Computed values

DD-PBE0 run on Sr2TeS (space group No. 123) finished: calculated energy gap = 3.01 eV
DFT (LDA) run on ZnTe (space group P6422) finished: calculated energy gap = 0.49 eV [lab value: ZnTe (F-43m): band gap 2.26 eV (bulk)]
PBE0+SOC run on Pb6SnSe7 (space group I4/mmm) finished: calculated energy gap = 0.47 eV
DFT-HSE06 run on Hf2RuNi (space group No. 123) finished: calculated energy gap = 0.00 eV
PBEsol+D3 run on ε-InSe (space group P-6m2), -1% uniaxial strain along [0001] finished: calculated energy gap = 0.23 eV [lab value: unstrained InSe (P-6m2): band gap 1.31 eV (4 K, near-band-edge photoluminescence peak)]
HSE12s run on LaYSeS (space group No. 8) finished: calculated energy gap = 0.00 eV
GLLB-SC run on Tl4H2SeSBr2 (space group No. 6) finished: calculated energy gap = 3.11 eV
DFT (LDA) run on CaCuF6 (space group No. 148) finished: calculated energy gap = 0.00 eV